Within PET-OMat-S (machine-learned potential), trigonal CoNi2Fe3 (space group P3m1) (remark: without LO-TO splitting) is found to have a highest-frequency Γ mode without LO–TO splitting of 266 1/cm. trigonal SnSi3C2Ge2 (space group P3m1) was studied in MACE-MPA-0 (machine-learned potential) (remark: without LO-TO splitting), where its highest-frequency Γ mode without LO–TO splitting equals 737 1/cm. Within PET-MAD-S 1.6 (machine-learned potential), a 2D sheet of SnPtSe4 (remark: without LO-TO splitting) is found to have a highest-frequency Γ mode without LO–TO splitting of 222 1/cm. hexagonal In3V3N8 (space group P-6) was studied in PET-OMat-S (machine-learned potential) (remark: without LO-TO splitting), where its highest-frequency Γ mode without LO–TO splitting equals 879 1/cm. trigonal GeSSe (space group P3m1) was studied in PET-MAD-S 1.6+D3(BJ) (machine-learned potential) (remark: without LO-TO splitting), where its highest-frequency Γ mode without LO–TO splitting equals 364 1/cm. Pb2ZrTiO6 (space group Pmm2) was studied in MACE-MPA-0 (machine-learned potential) (remark: without LO-TO splitting), where its highest-frequency Γ mode without LO–TO splitting equals 738 1/cm. Within PET-OMAD-S+D3(BJ) (machine-learned potential), trigonal YSc2N3 (space group P-3m1) (-1.6% uniaxial deformation along [1-100]) (remark: without LO-TO splitting) is found to have a highest-frequency Γ mode without LO–TO splitting of 660 1/cm. tetragonal LaYAl2O6 (space group I-42m) was studied in MACE-MPA-0 (machine-learned potential) (remark: without LO-TO splitting), where its highest-frequency Γ mode without LO–TO splitting equals 738 1/cm. tetragonal NiCuAl2 (space group P4/mmm) (under biaxial strain of -1% in the (100) plane) was studied in MACE-MPA-0 (machine-learned potential) (remark: without LO-TO splitting), where its highest-frequency Γ mode without LO–TO splitting equals 336 1/cm. monoclinic NiAgCu2 (space group P2) was studied in SevenNet-0 (machine-learned potential) (remark: without LO-TO splitting), where its highest-frequency Γ mode without LO–TO splitting equals 248 1/cm. Within SevenNet-0+D3(BJ) (machine-learned potential), a sheet of WS2 (-1% biaxial strain in its plane) (remark: without LO-TO splitting) is found to have a highest-frequency Γ mode without LO–TO splitting of 419 1/cm. Within GGA-PBE, a 2D sheet of CdZnCl4 (under an in-plane biaxial strain of +1.2%) (remark: without LO-TO splitting) is found to have a highest-frequency Γ mode without LO–TO splitting of 240 1/cm. rock salt LiH was studied in GGA-PBEsol (remark: without LO-TO splitting), where its highest-frequency Γ mode without LO–TO splitting equals 629 1/cm. Experimentally, it has a highest zone-centre phonon of 592 cm⁻¹ (zone-centre TO phonon). AlN (space group F-43m) (+1.5% biaxial strain in the (111) plane) was studied in GGA-PBEsol (remark: without LO-TO splitting), where its highest-frequency Γ mode without LO–TO splitting equals 639 1/cm. When AlN (F-43m) is measured, the highest zone-centre phonon is 646 cm⁻¹ (film, infrared spectroscopic ellipsometry). tetragonal Th2Pd (space group I4/mcm) was studied in PET-OMat-S (machine-learned potential) (remark: without LO-TO splitting), where its highest-frequency Γ mode without LO–TO splitting equals 142 1/cm. Within DFT-LDA, Cr3Si-type Nb3Sb ((001) in-plane biaxial strain of -3.6%, no out-of-plane cell relaxation) (remark: without LO-TO splitting) is found to have a highest-frequency Γ mode without LO–TO splitting of 291 1/cm. Experiment gives unstrained Nb3Sb (Pm-3n) a highest zone-centre phonon of 257 cm⁻¹ (single crystal, 283 K, Raman scattering). Within r²SCAN, monoclinic YScSi2O7 (space group C2) (under biaxial strain of +3.6% in the (001) plane) (remark: without LO-TO splitting) is found to have a highest-frequency Γ mode without LO–TO splitting of 1020 1/cm. hcp Cu (space group P6_3/mmc) was studied in GGA-PBE (remark: without LO-TO splitting), where its highest-frequency Γ mode without LO–TO splitting equals 240 1/cm. hexagonal ScAl3C3 (space group P6_3/mmc) (+0.5% uniaxial deformation along [0001]) was studied in r²SCAN (remark: without LO-TO splitting), where its highest-frequency Γ mode without LO–TO splitting equals 822 1/cm. Within PET-OMat-S (machine-learned potential), SnSi3 (space group P-3m1) (-0.5% biaxial strain in the (10-10) plane) (remark: without LO-TO splitting) is found to have a highest-frequency Γ mode without LO–TO splitting of 464 1/cm. Within vdW-DF-cx, orthorhombic RhAgCuIn (space group Pmmm) (remark: without LO-TO splitting) is found to have a highest-frequency Γ mode without LO–TO splitting of 225 1/cm. Within GGA-PBE, CdZnS2 (space group P-4m2) (remark: without LO-TO splitting) is found to have a highest-frequency Γ mode without LO–TO splitting of 291 1/cm. Within GGA-PBE, trigonal Na3BrI2 (space group P-3m1) ((0001) in-plane biaxial strain of +3%, no out-of-plane cell relaxation) (remark: without LO-TO splitting) is found to have a highest-frequency Γ mode without LO–TO splitting of 164 1/cm. YSc3AlN5 (space group R3m) was studied in GGA-PBE (remark: without LO-TO splitting), where its highest-frequency Γ mode without LO–TO splitting equals 653 1/cm.